We ran r²SCAN+rVV10+SOC on an ultrathin sheet of HfSTe (space group P3m1) (thickness of 3 layers) (remark: doubtful) and found that its work function is 4.8 eV. When the (001) δ′-Ti2N surface (d_slab = 4.4 Å) is calculated with PBEsol, the work function is 3.4 eV. We ran PBEsol on the (110) CuSn4 surface (space group Ccce) (d_slab = 8.5 Å) and found that its work function is 4.0 eV. When the (10-10) FeSe surface (space group P6_3mc) (d_slab = 10.1 Å) is calculated with PBE (remark: not the ground state), the work function is 5.0 eV. In the lab, FeSe (P4/nmm) shows a work function of 5.05 eV (on the (001) face, by laser photoemission, on a cleaved crystal). When the (110) HfPtSi surface (space group Pnma) (d_slab = 8.3 Å) is calculated with PBE, the work function is 4.2 eV. When the (010) FeNiB2 surface (space group P2_1/m) (d_slab = 9.0 Å) is calculated with PBE (remark: doubtful), the work function is 5.2 eV. We ran PBEsol on the (10-10) surface of WN (space group P63mc) (5.0 Å film) and found that its work function is 5.0 eV. When WN (phase not stated) is measured, the work function is 5 eV. We ran PBE on the (110) L10 FePd surface (d_slab = 3.8 Å) and found that its work function is 4.6 eV. We ran PBEsol on the (010) TiNbO4 surface (space group Cmmm) (d_slab = 10.1 Å) and found that its work function is 4.2 eV. We ran PBEsol on the (100) Pt2GeSi surface (space group Pmn2_1) (d_slab = 3.6 Å) and found that its work function is 4.9 eV. We ran LDA on the (111) surface of Li3As (space group Pm-3m) (9.1 Å film) and found that its work function is 4.0 eV. We ran PBE on the (111) fluorite-type CoSi2 surface (d_slab = 6.2 Å) and found that its work function is 5.1 eV. Experimentally, CoSi2 (Fm-3m) has a work function of 4.55 eV (polycrystal). We ran PW91 on a (110) film of NaBi (about 12 Å thick ({100} on the underlying cubic axes)) and found that its work function is 3.2 eV. When a neutral Va_S center (next to 1 Ta and 2 W) in a sheet of TaWMoS6 (27-site supercell) is calculated with PBEsol, the work function is 5.8 eV. When the (010) TiMoCo surface (space group Ima2) (d_slab = 11.7 Å) is calculated with LDA, the work function is 3.4 eV. When an ultrathin sheet of TaIrTe4 (space group Pmn2_1) (1L nanosheet) is calculated with r²SCAN+D3(BJ), the work function is 4.5 eV. When a (100) film of SnO2 (about 11 Å thick, with Se for the outermost O) is calculated with HSE06 (remark: doubtful), the work function is 5.0 eV. We ran r2SCAN on Pb substituting for Sb in a sheet of ScSbSeTe2 (1 in 7) (remark: doubtful) and found that its work function is 5.3 eV. When a (110) slab of RuFe (≈8-Å-thick layer) is calculated with PBE+rVV10L, the work function is 4.9 eV. We ran PBEsol on the (11-20) Sc4CdPb surface (space group P-6m2) (d_slab = 10.0 Å) and found that its work function is 3.8 eV. We ran LDA on the (100) CoNi2Si6 surface (space group Immm) (d_slab = 7.6 Å) and found that its work function is 5.1 eV. When the (100) surface of WMoN (space group I-4m2) (6.3 Å film) is calculated with r2SCAN, the work function is 4.0 eV. We ran r²SCAN+rVV10 on the (100) SrYCoO4 surface (space group I4mm) (d_slab = 5.5 Å) and found that its work function is 3.3 eV. We ran RPBE on the (11-20) TiMoN2 surface (space group P-6m2) (d_slab = 3.5 Å) and found that its work function is 3.4 eV. When the (100) PtCuAl4 surface (space group I422) (d_slab = 6.1 Å) is calculated with PBE, the work function is 4.2 eV. We ran RPBE on the (11-20) NiAs-type CrTe surface (space group P6_3/mmc) (d_slab = 8.2 Å) and found that its work function is 4.2 eV. We ran LDA on an ultrathin sheet of ZrTiSe3Te (space group Pm) (thickness of 5 layers) (remark: doubtful) and found that its work function is 5.3 eV. When an ultrathin sheet of VS2 (space group P-3m1) (thickness of 2 layers) is calculated with LDA, the work function is 5.8 eV. When a (001) slab of PdAu (thickness ≈ 12 Å, indexed as {111} in the underlying cubic cell, Pt substituted for the outermost Pd) is calculated with revPBE, the work function is 5.4 eV. When the (100) HfMoN2 surface (space group Pnnm) (d_slab = 5.0 Å) is calculated with PBEsol, the work function is 4.2 eV. When the (11-20) MoPH surface (space group P-6m2) (d_slab = 7.6 Å) is calculated with PBE, the work function is 4.8 eV. When the (11-20) RhCu surface (space group P-6m2) (d_slab = 4.0 Å) is calculated with LDA, the work function is 4.8 eV.